DFT results

2H-WTe2, 2D sheet, 1 monolayer / optB88-vdW / E_vac − E_VBM 4.71 eV
GeSi3 (P2/m, No. 10), (001) surface, 6.7 Å film with H-terminated surfaces / PBEsol / E_vac − E_VBM 4.58 eV
PbSnS2, 2D sheet / PBEsol (remark: doubtful) / E_vac − E_VBM 3.96 eV
HfSiC2 (R3m, No. 160), (11-20) surface, 6.6 Å slab / HSE06@PBE / E_vac − E_VBM 4.20 eV
Na2PtH6 (Fm-3m), (110) surface, 10.2 Å film / PBEsol / E_vac − E_VBM 6.13 eV
SnGeSb4Se8, sheet / r²SCAN / E_vac − E_VBM 5.22 eV
WTiO4 (P2/c, No. 13), (001) surface, 9.8 Å slab / PBE / E_vac − E_VBM 5.20 eV
Ge2SSe (P21/m), sheet, 2 layers / rev-vdW-DF2 / E_vac − E_VBM 4.89 eV [measured: Ge2SSe (alloy, Pnma): ionisation energy 5.6 eV (XPS)]
delafossite LaCuO2 (R-3m, No. 166), (11-20) surface, 3.8 Å slab / HSE06 / E_vac − E_VBM 5.05 eV
GeTe, (10-10) film, about 7 Å thick / PBE / E_vac − E_VBM 4.37 eV
HfSn3Se8 (P-3m1, No. 164), 2D sheet, 1 monolayer / HSE06@PBE / E_vac − E_VBM 6.47 eV
α-NaFeO2-type KBiS2, (11-20) surface, 8.3 Å slab / WC / E_vac − E_VBM 4.42 eV
Al2SiO5 (Cmcm, No. 63), (001) surface, 13.6 Å slab / PBE / E_vac − E_VBM 7.79 eV
CuPt-ordered Ga2PAs, (11-20) surface, 3.9 Å slab / PBE0@PBE / E_vac − E_VBM 6.15 eV
Zr3TiSe8 (Pmm2, No. 25), 2D sheet, 2 ML / LDA (remark: doubtful) / E_vac − E_VBM 5.64 eV
CaF2 (Fm-3m), (110) surface, 9.4 Å film / PBEsol / E_vac − E_VBM 6.63 eV [measured: CaF2 (Fm-3m): ionisation energy 11.96 eV (printed as work function, Fermi energy plus half the gap)]
Mg2CdHgTe4 (Cm, No. 8), (010) surface, 9.3 Å slab / PBE / E_vac − E_VBM 5.50 eV
Al2PSb (Cm, No. 8), (010) surface, 8.3 Å slab / LDA / E_vac − E_VBM 5.28 eV
HfTiO4 (I-4m2, No. 119), (100) surface, 3.9 Å slab / PW91 / E_vac − E_VBM 7.25 eV
CdHg2ZnS4 (Cm), (010) surface, 10.3 Å film / PBE+D4 / E_vac − E_VBM 5.81 eV
SnPt2S2Se4 (C2, No. 5), 2D sheet, 1 monolayer / r²SCAN+D3(BJ) / E_vac − E_VBM 6.26 eV
rutile GeO2, (100) surface, 13.3 Å slab / PBE+D3(BJ) / E_vac − E_VBM 8.29 eV
Tl2CdSnTe4 (I-42m, No. 121), (100) surface, 13.0 Å slab / PBE / E_vac − E_VBM 5.34 eV
SrI2 (Pnma, No. 62), (001) surface, 8.5 Å slab / PBE / E_vac − E_VBM 6.34 eV
InCu3O2 (P2, No. 3), (100) surface, 4.6 Å slab / PBE / E_vac − E_VBM 4.36 eV
MoSSe (P-3m1, No. 164), 2D sheet, 2 ML / HSE06@PBE / E_vac − E_VBM 5.95 eV
Sn2GeSe6, neutral vacancy on the Sn sublattice in a sheet, periodic cell with 27 atoms / PBE+D3(BJ) (remark: doubtful) / E_vac − E_VBM 5.38 eV
GeC, neutral C-on-Ge antisite in a sheet, 32-atom cell / PBE / E_vac − E_VBM 4.83 eV
GaAl4P5 (Imm2), (100) surface, 7.7 Å film / LDA / E_vac − E_VBM 5.82 eV
wurtzite ZnSe, (10-10) surface, 3.5 Å slab / PBE / E_vac − E_VBM 5.76 eV [measured: ZnSe (F-43m): ionisation energy 6.76 eV]
monoclinic GaAlO3, (001) surface, 16.7 Å slab / PBEsol / E_vac − E_VBM 6.69 eV
Au4NI (I-4m2, No. 119), (100) surface, 7.2 Å slab / r²SCAN / E_vac − E_VBM 4.64 eV